First-principles data

With HSE06 hybrid DFT, we obtain for Sn2Ge5Si in Pmm2 a computed E$_g$^dir of 0.337 eV.
Calculations on C$_{10}$H$_{10}$Cl$_2$CdN$_6$O$_2$ in P$\bar{1}$, no. 2 ((001) in-plane biaxial strain of +2.4%) with r2SCAN+D3(BJ) yield a computed E$_g$^dir of 2.926 eV.
With DD-PBE0, we obtain for CTe$_2$ in Pbcn, no. 60 a computed E$_g$^dir of 1.866 eV.
With HSE06 hybrid DFT, we obtain for MgZn$_5$Se$_6$ (magnesium zinc selenide) in R3, no. 146 (cell parameters taken from MgCd$_5$Se$_6$) a computed E$_g$^dir of 1.765 eV.
Calculations on Sr3TiSnO7 in I4mm with HSEsol yield a computed E$_g$^dir of 3.855 eV and a directionally averaged hole effective mass (harmonic mean) of 1.373 m0.
With r2SCAN+D3(BJ), we obtain for C$_7$H$_8$S in P2$_1$, no. 4 (at a pressure of 4 GPa) a computed E$_g$^dir of 3.548 eV.
With r2SCAN meta-GGA, we obtain for antifluorite SnK$_2$Cl$_6$ ((001) in-plane biaxial strain of -2%) a computed E$_g$^dir of 2.845 eV.
When ZnTiO3 (R-3) is measured, the band gap is 3.06 eV. Calculations on ZnTiO$_3$ (zinc titanium oxide) in Pnma, no. 62 with HSE06 hybrid DFT yield a computed E$_g$^dir of 3.885 eV, a G$_H$ of 107.2 GPa, a Young's modulus E in the Hill approximation of 276.1 GPa, a ν$_{VRH}$ of 0.288, an aggregate compressional wave velocity V$_P$ of 8.152 km/s and an isotropic aggregate V$_S$ of 4.446 km/s.
With DD-PBE0, we obtain for Rb$_3$ScF$_6$ (rubidium scandium fluoride) in Fm$\bar{3}$m, no. 225 a computed E$_g$^dir of 11.52 eV and a median photon energy of the optical transitions of 21.52 eV.
Experimentally, Sr3Al2O6 (Pa-3) has a band gap of 6.3 eV. With DD-r2SCANH, we obtain for Sr3Al2O6 in R-3c a computed E$_g$^dir of 5.586 eV.
Calculations on HfH$_2$S$_2$ in C2/m, no. 12 (cell parameters taken from HfH$_2$Se$_2$) with HSE06+D3(BJ) yield a computed E$_g$^dir of 3.060 eV.
With HSE06 hybrid DFT, we obtain for MgCdSe$_2$ (magnesium cadmium selenide) in Amm2, no. 38 (cell parameters taken from MgCdTe$_2$) a computed E$_g$^dir of 1.911 eV, a G$_H$ of 10.76 GPa, a Young's modulus E in the Hill approximation of 25.03 GPa, a ν$_{VRH}$ of 0.163, an aggregate compressional wave velocity V$_P$ of 2.775 km/s and an isotropic aggregate V$_S$ of 1.760 km/s.
Calculations on TlGaSeTe in R3m with HSE06+D3(BJ) yield a computed E$_g$^dir of 0.160 eV.
Calculations on CSe2 in R-3m with r2SCAN+D3(BJ) yield a computed E$_g$^dir of 2.570 eV.
Calculations on Cs$_3$TaO$_4$ (cesium tantalum oxide) in I$\bar{4}$2m, no. 121 with HSE06 hybrid DFT yield a computed E$_g$^dir of 4.594 eV and a directionally averaged hole effective mass (harmonic mean) of 2.526 m0.
With HSE06@PBE, we obtain for BaAl$_2$ZrO$_6$ (barium aluminum zirconium oxide) in P2$_1$/c, no. 14 (under biaxial strain of +2.4% in the (001) plane, other dimensions fixed) a computed E$_g$^dir of 5.644 eV.
Calculations on SrBa$_2$PbTe$_4$ (strontium barium lead telluride) in P2/m, no. 10 with TASK yield a computed E$_g$^dir of 3.138 eV.
Calculations on Al$_7$P$_2$AsSb$_4$ in R3m, no. 160 (cell parameters taken from Ga$_7$P$_2$AsSb$_4$) with MS-PBEl yield a computed E$_g$^dir of 0.869 eV.
In experiments on AgAlS2 (I-42d), the band gap is 3.19 eV (the energy of the direct band-edge exciton, at 300 K, by thermoreflectance spectroscopy, on a single crystal). With HSE06 hybrid DFT, we obtain for chalcopyrite AgAlS2 in I-42d (-2% biaxial strain in the (100) plane) a computed E$_g$^dir of 3.232 eV, an E$_{strained}$ − E$_{unstrained}$ of 3.475 meV/atom and a mean in-plane normal stress in the tension-positive convention of -1.458 GPa.
Measurements on unstrained SiO2 (P42/mnm) find an optical gap of 8.75 eV (single crystal, 290 K, optical absorption threshold). With GW (G₀W₀@PBE), we obtain for β-quartz SiO$_2$ (uniaxial strain ∥ [0001]: -2.4%) a computed E$_g$^dir of 9.062 eV.
Calculations on In$_4$HgSb$_4$Te in R3m, no. 160 (cell parameters taken from HgIn$_4$As$_4$Te) with DFT (PBEsol) yield a computed E$_g$^dir of 0.254 eV.
With PBEsol0, we obtain for sodalite-type Al$_6$Sr$_4$O$_{12}$Te a computed E$_g$^dir of 4.414 eV.
With GLLB-SC, we obtain for KCsI$_2$O$_6$ in Pm, no. 6 ((001) in-plane biaxial strain of +1.5%) a computed E$_g$^dir of 4.995 eV.
Calculations on Sc$_2$Se$_2$Te in Immm, no. 71 with r2SCAN0 yield a computed E$_g$^dir of 3.029 eV.